{"formula": "Bi2WTe5", "sg": "P3", "xc": "r2SCAN+rVV10", "remark": "the magnetic order is undecided", "site magnetic moment (max.) [Bohr magnetons]": 0.22, "magnetisation μ0M [T]": 0.00, "magnitude of the spin polarisation P at the Fermi energy [%]": 3, "min(E_non-FM) − EFM [meV per magnetic atom]": 0.0}
{"formula": "Ag2CuO(SeO3)", "sg": "P-1", "xc": "r2SCAN+rVV10", "site magnetic moment (max.) [Bohr magnetons]": 0.59, "magnetisation μ0M [T]": 0.00, "min(E_non-FM) − EFM [meV per magnetic atom]": -55}
{"formula": "Re2BrCl7", "sg": "P21/c", "xc": "r2SCAN+rVV10", "site magnetic moment (max.) [Bohr magnetons]": 1.62, "magnetisation μ0M [T]": 0.00}
{"formula": "YMgFeCo3", "sg": "R3m", "xc": "r²SCAN", "site magnetic moment (max.) [Bohr magnetons]": 2.72, "magnetisation μ0M [T]": 0.86, "magnitude of the spin polarisation P at the Fermi energy [%]": 43, "min(E_non-FM) − EFM [meV per magnetic atom]": 95}
{"formula": "AgFeO(SeO3)", "sg": "P21/c", "xc": "r2SCAN+U+rVV10", "site magnetic moment (max.) [Bohr magnetons]": 3.90, "magnetisation μ0M [T]": 0.00, "min(E_non-FM) − EFM [meV per magnetic atom]": -97}
{"formula": "nickel(II) tellurite (NiTeO3)", "sg": "R-3", "experiment": "NiTeO3 (Pnma): ordered moment 1.88 μB (for Ni, along b, 2.5 K, neutron powder diffraction)", "xc": "r2SCAN+rVV10", "site magnetic moment (max.) [Bohr magnetons]": 1.62, "magnetisation μ0M [T]": 0.00, "min(E_non-FM) − EFM [meV per magnetic atom]": -18}
{"formula": "BaCu2O3", "sg": "Fdd2", "xc": "r²SCAN", "site magnetic moment (max.) [Bohr magnetons]": 0.47, "magnetisation μ0M [T]": 0.00, "min(E_non-FM) − EFM [meV per magnetic atom]": -5.9}
{"formula": "SrY2NiO5", "sg": "Cmcm", "xc": "r2SCAN+U", "remark": "the magnetic order is undecided", "site magnetic moment (max.) [Bohr magnetons]": 1.69, "magnetisation μ0M [T]": 0.00, "min(E_non-FM) − EFM [meV per magnetic atom]": 0.0}
{"formula": "Ni2TeS2", "sg": "Pbcn", "xc": "r2SCAN+rVV10", "remark": "the magnetic order is undecided", "site magnetic moment (max.) [Bohr magnetons]": 0.43, "magnetisation μ0M [T]": 0.00, "magnitude of the spin polarisation P at the Fermi energy [%]": 0.00, "min(E_non-FM) − EFM [meV per magnetic atom]": -4}
{"formula": "Sr2FeAuS4", "sg": "P4/mmm", "xc": "r²SCAN", "site magnetic moment (max.) [Bohr magnetons]": 3.10, "magnetisation μ0M [T]": 0.00, "magnitude of the spin polarisation P at the Fermi energy [%]": 0.00, "min(E_non-FM) − EFM [meV per magnetic atom]": -14}
{"formula": "BaMgMnN2", "sg": "P4/nmm", "xc": "r²SCAN", "site magnetic moment (max.) [Bohr magnetons]": 2.49, "magnetisation μ0M [T]": 0.00, "min(E_non-FM) − EFM [meV per magnetic atom]": -201}
{"formula": "Co6PtAl", "sg": "R-3m", "xc": "r²SCAN", "site magnetic moment (max.) [Bohr magnetons]": 2.11, "magnetisation μ0M [T]": 1.42, "magnitude of the spin polarisation P at the Fermi energy [%]": 62, "min(E_non-FM) − EFM [meV per magnetic atom]": 116}